DFT results

1. GaBi (R-3m): GGA-PBE density of states N(E) averaged over approximately EF ± 0.2 eV 0.573 states/eV per atom
2. 2H-tungsten(IV) selenide (P6₃/mmc, no. 194), -3% biaxial strain in the (0001) plane: rVV10 calculated bandgap 0.91 eV [experimental value: unstrained WSe2 (2H, P63/mmc): band gap 1.2 eV]
3. wurtzite MgO (P63mc): GGA-PBE average volume per atom 12.1 Å3/atom [experimental value: MgO (Fm-3m): volume 9.35 Å³/atom (300 K, diffraction)]
4. Nb₅As₆ (P6₃/mcm, no. 193): PET-OMat-S (machine-learned potential) E_f -0.36 eV/atom
5. SnGeO₄ (Pmn2₁, no. 31), +1.12% shear strain between [001] and [100]: GGA-PBE (remark: doubtful: the differences between the cells may be largely numerical noise or rounding) average electron effective mass 0.17 m0
6. sodium hydride (NaH) (Fm-3m, no. 225), +2% biaxial strain in the (001) plane: PET-OMat-S (machine-learned potential) (remark: without LO-TO splitting) highest optical phonon frequency at Γ 541 cm^-1 [experimental value: unstrained NaH (Fm-3m): highest zone-centre phonon 500.3 cm⁻¹ (powder, zone-centre TO phonon)]
7. RuCo4Ni2 (Cm), +1.6% biaxial strain in the (010) plane: LDA magnetic moment 0.98 μB per atom
8. Cu6AlGa (Pmm2), at 15 GPa: LDA density of states N(E) averaged over approximately EF ± 0.2 eV 0.292 states/eV per atom
9. V₃CoO₇ (R-3, no. 148): PBE+U E_f -2.21 eV/atom
10. CsCl-type CuZr, +0.75% biaxial strain in the (001) plane: GGA-PBE average volume per atom 17.5 Å3/atom
11. NiIrRu₂ (P3m1, no. 156): PET-OMat-S (machine-learned potential) incompressibility 272 GPa
12. BiSb₅Se₉, two-dimensional crystal, +2.4% uniaxial strain in its plane, at right angles to a shortest lattice vector, other dimensions held: HSE06@PBE calculated minimum direct band gap 1.224 eV
13. 2H-carborundum (P6₃mc, no. 186), +2.4% biaxial strain in the (10-10) plane, other dimensions held: GGA-PBEsol softest optical mode frequency at q = 0 (negative if unstable) 252.8 cm^-1
14. TaFeCaPbO₆ (F-43m, no. 216): AM05+U maximum site-projected spin moment 4.291 μ_B
15. Sc₂H₃P₃O₉ (P6₃/m, no. 176), +3.6% biaxial strain in the (0001) plane, other dimensions held: SevenNet-0 (machine-learned potential) softest optical mode frequency at q = 0 (negative if unstable) 75.59 cm^-1
16. Ta₂ZrC₃ (P-3m1, no. 164), +2.4% uniaxial strain along [0001]: r²SCAN density of states N(E) averaged over approximately EF ± 0.2 eV 0.281 states/eV per atom, strain energy 9.384 meV per atom, σ (uniaxial, tension positive) 10.90 GPa